Simulation summary

Na7O2Br3 (I4/mmm) by DFT-r2SCAN => density 2.97 g/cm³, energy above competing phases 1 meV/atom, cohesive energy 3.04 eV/atom
cubic Ba<sub>2</sub>PdAg(211) (Fm-3m) by r2SCAN+rVV10 => work function 2.3 eV
hexagonal ThRh<sub>2</sub>(11-20) (P6<sub>3</sub>/mmc) by DFT-r2SCAN => work function 3.5 eV
10^20 cm⁻³ Ga-doped Si–35 at.% Ge grown at a temperature of 400 °C by r2SCAN => log10 of the holes per cm³ 20.00, acceptor level 0.0288 eV, supersaturation 0.125 eV
orthorhombic UReO<sub>6</sub> (Pnma) by DFT-r2SCAN => largest atomic moment 0.80 μB, magnetisation 0.00 T, lead of parallel spins over the best other order -1 meV per magnetic atom
tetragonal Cs<sub>2</sub>Cu<sub>2</sub>TiSe<sub>4</sub> (P4<sub>2</sub>/mcm) by DFT-r2SCAN => volume 28 Å³/atom; vs lab value: volume = 27.08 Å³/atom (153 K, diffraction)
WS<sub>2</sub>:Nb ([Nb] = 10^20.55 cm⁻³, growth temperature 1100 °C, anion share 0.8) by r2SCAN => log10 of the holes per cm³ 20.55, supersaturation -0.242 eV
2H-CuAlO2 (P63/mmc), (10-10) surface by HSE06, with the vacuum from r2SCAN => ionisation energy by HSE06 6.00 eV, electron affinity by HSE06 2.52 eV
Sr3Sb2O3 (P63) by r2SCAN with spin-orbit coupling => spin splitting at the valence edge in r2SCAN 180 meV, spin splitting at the conduction edge in r2SCAN 92 meV, Rashba coefficient of the conduction edge in r2SCAN 0.67 eV Å, share of the conduction edge's spins on one axis in r2SCAN 100 %, overall share of the conduction edge's spins on one axis in r2SCAN 95 %
tetragonal NpCu<sub>2</sub>Si<sub>2</sub>(101) (I4/mmm) by RPBE => adsorption energy of H by RPBE -0.60 eV, adsorption energy of CO by RPBE -1.55 eV, adsorption energy of H less that of CO by RPBE 0.95 eV
rhombohedral PbSnTe<sub>2</sub> (R-3m) by r2SCAN+rVV10 => net magnetic moment 0.0 μB/atom
CuAlSiTe4 (I-4), (001) surface, against: TiO2 by band alignment (HSE06, as a correction to r2SCAN+rVV10) => barrier for electrons from rutile TiO2 by HSE06 at the most stable face 1.11 eV, barrier for holes from rutile TiO2 by HSE06 -3.39 eV, limiting barrier from rutile TiO2 by HSE06 -3.39 eV
trigonal EuGaGeH (P3m1) by DFT-r2SCAN => share of the equilibrium shape on {0001} 13 %
tetragonal Ba<sub>3</sub>Sc<sub>2</sub>O<sub>5</sub>Cl<sub>2</sub> (I4/mmm) by DFT-HSE06 => calculated least direct gap 5.45 eV
B-doped 4H-SiC (10^18.5 cm⁻³) grown at 1500 °C with an anion share of 1 by r2SCAN => log10 of the holes per cm³ 17.79, acceptor level 0.165 eV, log10 of the compensating charge per cm³ 12.88, supersaturation -0.175 eV
cubic La<sub>3</sub>ThN<sub>4</sub>(100) (Pm-3m) by DFT-r2SCAN => surface energy 0.7 J/m2
monoclinic CaPbCl<sub>4</sub> (C2/m) by DFT-HSE06 => calculated least direct gap 4.79 eV
PdAg10Sb (C2/m), (001) surface by DFT-PBEsol => work function 4.5 eV
Hf2Mo3C4 (C2/m) by DFT-PBEsol => volume 12 Å³/atom
orthorhombic lead aluminate (PbAl<sub>2</sub>O<sub>4</sub>) (Ama2) by DFT-HSE06 => calculated least direct gap 4.98 eV
orthorhombic Cs<sub>2</sub>Lu<sub>6</sub>In<sub>9</sub> (Cmmm) by DFT-PBE => volume 33 Å³/atom
orthorhombic NaAuSn (Pnma) by DFT-r2SCAN => volume 23 Å³/atom; vs lab value: volume = 22.83 Å³/atom (diffraction)
orthorhombic MgH<sub>2</sub>F<sub>4</sub> (Fdd2) by r2SCAN+rVV10 => density 2.59 g/cm³, energy above competing phases 20 meV/atom, cohesive energy 4.03 eV/atom
rhombohedral ScAlCO (R-3m) by r2SCANh => volume 12 Å³/atom; vs lab value: volume = 11.55 Å³/atom (293 K, diffraction)